Calculated properties

formula & method & bulk modulus [GPa] & measured \\
\hline
fcc Co & LDA & 269 & bulk modulus 182 GPa (300 K) \\